Computed values

Compound; Symmetry; Case; Method; Remark; Volume [A^3/atom]; lab value
C₆I₂N₄S₂; P2₁/c; P = 6 GPa; r2SCAN+D3(BJ); -; 14.2; -
Be5Fe; F-43m; +1.5% uniaxial strain along [001]; TM; -; 8.2; -
MoNO₂Sr; P4/mmm; -; PET-OMAD-S (machine-learned potential); -; 12.3; -
AgSb₂Se₄; R3̄m; -; rev-vdW-DF2; -; 24.8; -
BeSe₂Zn; Cc; -; r2SCAN; -; 19.8; -
BaCaHSb; P6₃mc; -; PBEsol; -; 31.3; -
Al₂OTi₆; P3̄m1; P = 6 GPa; r2SCAN; -; 14.5; -
AlGa₄InN₆; P3; uniaxial strain ε = -0.5% along [0001]; r2SCAN; -; 11.8; -
ordered Cd₀.₂Zn₀.₈Se₀.₈Te₀.₂; R3m; +1% biaxial strain parallel to (0001); r2SCAN; -; 25.3; -
Cl₆CrCs₂In; Fm3̄m; -; LDA; not the ground state; 27.0; -
HfPSiZr; P6̄m2; -; HISS; -; 18.9; -
Ga₂PtSiSr; I4mm; P = 10 GPa; r2SCAN; -; 18.0; -
CsHgSbCl6; P312; -; SCAN; -; 35.7; -
C₂Cl₂FNS; P2₁2₁2₁; +2.4% biaxial strain parallel to (001); HSE06+D3; -; 21.5; unstrained C2Cl2FNS (P212121): volume 20.56 Å³/atom (193 K, diffraction)
Hf₇Ni₆; R3̄m; -; r2SCAN; -; 16.0; -
BIn₃N₆Sc₂; P3m1; -; SevenNet-l3i5 (machine-learned potential); -; 11.4; -
TiNiFe2Ir2Al2; P-4m2; -; WC; not the ground state; 12.7; -
TeI4; I41/amd; -1.2% biaxial strain in the (001) plane; rev-vdW-DF2; -; 41.0; -
CrCdO6I; P-31c; no spin; PBEsol; -; 12.2; -
Al₂B₂NP₃; P3m1; -; LDA; -; 13.0; -
Au4Cu4Ge; I4/mmm; -; r2SCAN+SOC; -; 14.9; -
Br₂Cl₄K₂Mn; I4/mmm; -; MACE-MPA-0 (machine-learned potential); -; 29.1; -
GeF4; C2/c; +2% biaxial strain in the (010) plane; vdW-DF-cx; -; 14.3; unstrained GeF4 (I-43m): volume 16.50 Å³/atom (diffraction)
GeNaP; R3m; -; PET-OMat-S (machine-learned potential); -; 22.2; -
AgC₂KN₂; R3̄m; -; LDA; -; 20.1; AgC2KN2 (P-31c): volume 23.02 Å³/atom (diffraction)
MgInSnSb; P4mm; -1.5% uniaxial strain along [001]; PBEsol; -; 24.6; -
Ag₃C₆CdKN₆; P312; -; SevenNet-0 (machine-learned potential); -; 22.0; -
AlC₂GeTi₄; P6̄m2; -; PBEsol; -; 13.3; -
Sr5Se4Te; I4/m; -; SOGGA; -; 30.8; -
MoN₂Ta₃; P3m1; -; r2SCAN+SOC; -; 13.1; -
B₄MgSn; P6/mmm; -; r2SCAN; -; 11.2; -
lead sulfide; Cmcm; P = 8 GPa; LDA; -; 21.5; PbS (Fm-3m) at ambient pressure: volume 26.15 Å³/atom (diffraction)